DFT results

When InGaAl₂P₄ (I4̄2m, no. 121) is calculated with HSE06, the calculated band gap is 2.32 eV.
When AgBiTe₂ (P6₃mc, no. 186) is calculated with r²SCAN+rVV10, the calculated band gap is 0.85 eV. Measurements on AgBiTe2 (rocksalt (B1), Fm-3m) find a band gap of 0.3 eV.
We ran HSE06 on PtSiS (Pca2₁, no. 29) and found that its calculated band gap is 1.80 eV.
When NaLi4CuN2 (P6/mmm) is calculated with HSE06, the calculated band gap is 0.74 eV.
When Li₆TeO₆ (R3̄, no. 148) is calculated with HSE06, the calculated band gap is 5.04 eV.
We ran GW (G0W0 from r²SCAN) on Rb₂PdH₂ (I4/mmm, no. 139) (start: r²SCAN) and found that its calculated band gap is 2.32 eV.
When Sr₃TiO₅ (P4/mmm, no. 123) is calculated with HSE06, the calculated band gap is 3.54 eV.
We ran GW (G0W0 from r²SCAN) on Rb₂SeBr₆ (Fm3̄m, no. 225) (start: r²SCAN) and found that its calculated band gap is 2.99 eV.
When H₂SeO₄ (P2₁2₁2₁, no. 19) is calculated with r²SCAN+D4, the calculated band gap is 4.39 eV.
We ran GW (G0W0 from r²SCAN) on Ra₃In₂O₅Cl₂ (I4/mmm, no. 139) (start: r²SCAN) and found that its calculated band gap is 2.85 eV.
When La₂Be₂O₅ (Ima2, no. 46) is calculated with HSE06, the calculated band gap is 4.88 eV.
We ran HSE06 on EuGa2Te4 (Cccm) and found that its calculated band gap is 0.85 eV. In experiments on EuGa2Te4 (Imma), the band gap is 1.1 eV (powder, 295 K, diffuse reflectance).
We ran HSEsol on CsAlPoTe (Fmmm, no. 69) and found that its calculated band gap is 2.22 eV.
When stannite Cu₂CdGeS₄ is calculated with HSEsol, the calculated band gap is 1.69 eV. When Cu2CdGeS4 (orthorhombic, Pmn21) is measured, the band gap is 2.05 eV.
We ran HSE06 on Cs₂HgPdF₆ (I4/mmm, no. 139) and found that its calculated band gap is 2.78 eV.
We ran HSEsol on KAu3S2 (R-3m) and found that its calculated band gap is 2.18 eV.
We ran r²SCAN0 on Ba₂MgF₆ (Fm3̄m, no. 225) and found that its calculated band gap is 9.97 eV.
We ran r2SCAN on Ni₂B (I4/mcm, no. 140) (non-spin-polarized) and found that its calculated band gap is 0.00 eV. As measured, Ni2B (I4/mcm) has a band gap of 0 eV (metallic, no gap).
We ran HSE06 on GeHCl₃ (Pnma, no. 62) and found that its calculated band gap is 6.27 eV.
When Li₇NbO₆ (R3, no. 146) is calculated with r2SCAN, the calculated band gap is 4.27 eV.
We ran r2SCAN on K₂Cr₄O₁₃ (C2, no. 5) and found that its calculated band gap is 2.19 eV.
We ran r²SCANh on Li₄Ba₃Ti₂N₆ (C2/m, no. 12) and found that its calculated band gap is 2.24 eV.
We ran HSE06 on SiH₂Br₂ (Fdd2, no. 43) and found that its calculated band gap is 5.84 eV.
When V₂F₅ (P1̄, no. 2) is calculated with r²SCAN+U, the calculated band gap is 0.26 eV.
We ran r2SCAN on Na₂ICl₃ (C2/m, no. 12) and found that its calculated band gap is 1.79 eV.
We ran r²SCAN+U on PdSO₄ (C2/c, no. 15) and found that its calculated band gap is 1.47 eV.
When Li4TeO5 (P-1) is calculated with HSE06, the calculated band gap is 4.90 eV.
We ran HSE06 on TlIO4 (I41/a) and found that its calculated band gap is 3.18 eV.
When SrCaMg2Si2 (P4mm) is calculated with HSE06, the calculated band gap is 0.22 eV.
When K₂HAsO₄ (P2₁, no. 4) is calculated with HSE06, the calculated band gap is 5.73 eV.
We ran HSE06 on K₂ZnSe₂ (Ibam, no. 72) and found that its calculated band gap is 3.30 eV. Measurements on K2ZnSe2 (Ibam) find a band gap of 3.4 eV (powder, diffuse reflectance).
When BaZrB₂O₆ (P2₁, no. 4) is calculated with HSE06, the calculated band gap is 5.15 eV.